Computed values

SevenNet-0 (machine-learned potential) run on ZnTi₂O (No. 63) finished: B_0 = 121 GPa
hybrid DFT (HSE06) run on Sc2AuTl (P4/mmm) finished: V/N = 21.3 A^3/atom
SevenNet-l3i5 (machine-learned potential) run on VBi₂SbO₈ (No. 82), 1 + 1 superlattice finished: elastic-constant Debye temperature T_D = 251.7 K
MS0 run on Al₃Ni₂CoPt₂ (No. 160) finished: magnetization M = 0.19 μB/atom
hybrid DFT (HSE06) run on Sc3SiS2 (Immm) finished: DOS near E_F (about ±0.4 eV) = 0.248 states/eV per atom
hybrid DFT (HSE06) run on SnZnS2, sheet, two layers, parallel, S over a hollow finished: DOS near E_F (about ±0.2 eV) = 0.184 states/eV per atom
r²SCAN+rVV10 run on GaRuSc (No. 74) finished: E_f = -0.64 eV/atom
PET-MAD-S 1.6+D3(BJ) (machine-learned potential) run on ordered CaCd₀.₅Zn₀.₅Se₂ (No. 25) finished: B_0 = 45 GPa
hybrid DFT (HSE06) run on Ti2TaNb (P21/m), 2 + 2 superlattice finished: DOS near E_F (about ±0.4 eV) = 1.010 states/eV per atom
HSEsol run on ZrSeHI, isolated sheet, two layers, parallel, Se over H finished: computed E_gap = 0.89 eV
PET-OMAD-S (machine-learned potential) run on ordered MgAgAs₀.₅P₀.₅ (No. 129), 2 + 2 superlattice finished: E_f = -0.31 eV/atom
optPBE-vdW run on Ti2FeIr (Fm-3m) finished: E_f = -0.70 eV/atom
optB88-vdW run on AgCdY₂ (No. 225) finished: DOS near E_F (about ±0.4 eV) = 0.995 states/eV per atom
DFT (r2SCAN) run on Zr2CuP2 (P63/mmc) finished: V/N = 16.5 A^3/atom
PET-MAD-S 1.6 (machine-learned potential) run on Sn2Pb2SSeTe2 (R-3m), 4 + 4 superlattice finished: G_H = 23.05 GPa, E_Hill = 58.82 GPa, second-order elastic constant C11 = 72.70 GPa, second-order elastic constant C12 = 24.87 GPa, second-order elastic constant C13 = 34.16 GPa, second-order elastic constant C33 = 61.92 GPa
hybrid DFT (HSE06) run on InAu (No. 62) finished: DOS near E_F (about ±0.4 eV) = 0.267 states/eV per atom
PET-OMAD-S (machine-learned potential) run on CdSiN₂ (No. 122) finished: E_f = -0.69 eV/atom
AM05 run on TaSbRh6 (P4/mmm), 1 + 1 superlattice (remark: doubtful: it includes the strain energy of another functional's geometry) finished: E_f = -0.46 eV/atom
DFT (PBEsol) run on GaAlNp (No. 191), 1 + 1 superlattice finished: B_0 = 87 GPa
GW (G0W0@r²SCAN) run on Ag2GeSTe2 (Cmc21) finished: computed E_gap = 0.69 eV
DFT (PBEsol) run on Sn₂Pd₅Ag₅ (No. 47), 1 + 1 superlattice finished: extinction coefficient κ (λ = 193 nm) = 1.620
DFT-LDA run on CrP (chromium phosphide) (No. 194) finished: DOS near E_F (about ±0.4 eV) = 0.571 states/eV per atom
PET-OMAD-S (machine-learned potential) run on AlAs (P42/mnm) finished: V/N = 24.0 A^3/atom; vs expt.: AlAs (F-43m): volume = 22.67 Å³/atom (diffraction)
hybrid DFT (HSE06) run on ScCdMgN (No. 13), 2 + 2 superlattice finished: computed E_gap = 0.00 eV
PET-OMat-S (machine-learned potential) run on Hf₂YC₃ (No. 164) finished: G_H = 122.4 GPa, E_Hill = 301.8 GPa, second-order elastic constant C11 = 341.0 GPa, second-order elastic constant C12 = 106.9 GPa, second-order elastic constant C13 = 111.5 GPa, second-order elastic constant C33 = 354.2 GPa
DFT (r2SCAN) run on Pt₂NiCo (No. 47), 4 + 4 superlattice finished: magnetization M = 0.91 μB/atom
DFT (PBEsol) run on RhCaO (No. 131) finished: E_f = -1.30 eV/atom
DFT (r2SCAN) run on Cd₆Zr (No. 225) finished: density = 7.585 g/cc, average nearest-neighbor distance = 3.095 Å, a-axis length = 8.753 Å, mean interatomic distance between cadmium and its 10 nearest neighbouring atoms = 3.095 Å
MS-PBEl run on scheelite-type calcium molybdate finished: harmonic mean of the directional hole effective masses = 2.212 m_0
WC run on ZnCuNiY (No. 160) finished: DOS near E_F (about ±0.4 eV) = 0.578 states/eV per atom
DFT (PBEsol) run on CoPt2 (I4/mmm) finished: DOS near E_F (about ±0.4 eV) = 1.058 states/eV per atom, electron spin polarization in an energy window around E_F = -38.26 %, largest local magnetic moment (spin contribution) = 1.935 Bohr magnetons
DFT (r2SCAN) run on ordered Ga₀.₅Al₀.₅O (No. 166) finished: E_f = -2.46 eV/atom